Computed values

tetragonal In2AlMg (space group I-4m2, no. 119), +1.5% isotropic strain within the (001) plane
functional: LDA
V/N: 21.2 Å³ per atom

Ti2MoRu (space group Fm-3m)
functional: GGA-PBEsol
V/N: 14.6 Å³ per atom

cubic AuLi2I (space group Fm-3m, no. 225)
functional: GGA-PBEsol
V/N: 20.7 Å³ per atom

tetragonal AgPtZr4 (space group P4/mmm, no. 123)
functional: PET-OMat-S (machine-learned potential)
V/N: 20.9 Å³ per atom

hexagonal Cu2LaMg (space group P63/mmc, no. 194)
functional: PET-OMat-S (machine-learned potential)
V/N: 20.7 Å³ per atom

triclinic AlGaInBAsN3 (space group P1, no. 1)
functional: r²SCAN
V/N: 12.6 Å³ per atom

In2AlGaPAs3 (space group Cm)
functional: SCAN+rVV10
V/N: 24.5 Å³ per atom

cubic ordered Mg0.25Zn0.75O (space group P-43m, no. 215), under 4 GPa
functional: AM05
V/N: 11.6 Å³ per atom

tetragonal PtZr2Si2 (space group P4/mbm, no. 127)
functional: GGA-PBEsol
V/N: 16.5 Å³ per atom

Ca4TeSI2 (space group P2/m)
functional: r²SCAN
V/N: 30.1 Å³ per atom

rhombohedral Sn3Ge2SiN8 (space group R3m, no. 160)
functional: r²SCAN
V/N: 11.2 Å³ per atom

tetragonal CuNbHf (space group P4/nmm, no. 129)
functional: GGA-PBEsol
V/N: 16.7 Å³ per atom

HgZn3S4 (space group Cm), at 0.5 GPa
functional: PBEsol+D3(BJ)
V/N: 20.0 Å³ per atom

Al2AsSb (space group P3m1), at 2 GPa
functional: r²SCAN
V/N: 25.3 Å³ per atom

rhombohedral IrV3Zr2 (space group R-3m, no. 166)
functional: GGA-PBEsol
V/N: 16.1 Å³ per atom

rhombohedral Al3CuCa2 (space group R-3m, no. 166)
functional: GGA-PBEsol
V/N: 19.6 Å³ per atom

triclinic CaGe2O5, -2% isotropic strain within the (100) plane
functional: PET-OMat-S (machine-learned potential)
V/N: 11.5 Å³ per atom
measured: unstrained CaGe2O5 (P-1): volume 11.35 Å³/atom (diffraction)

Mg2CdHg4S7 (space group R3m), +0.5% biaxial strain in the (0001) plane
functional: GGA-PBEsol
V/N: 24.6 Å³ per atom

tetragonal Al5PtTi (space group P4/mmm, no. 123)
functional: PET-OMAD-S (machine-learned potential)
V/N: 16.2 Å³ per atom

rhombohedral SnNbHfS6 (space group R3, no. 146)
functional: r2SCAN+D3(BJ)
V/N: 22.2 Å³ per atom

AgAu5Ga2 (space group I4/mmm)
functional: SOGGA
V/N: 16.5 Å³ per atom

orthorhombic NbHf3N4 (space group Pmmm, no. 47)
functional: MACE-MPA-0 (machine-learned potential)
V/N: 11.6 Å³ per atom

Heusler TiNi2Ga (space group Fm-3m)
functional: LDA
V/N: 11.9 Å³ per atom
measured: volume 12.71 Å³/atom (diffraction)

monoclinic WLuO4 (space group P2/c, no. 13), +2.4% isotropic strain within the (010) plane
functional: MACE-MPA-0 (machine-learned potential)
V/N: 12.4 Å³ per atom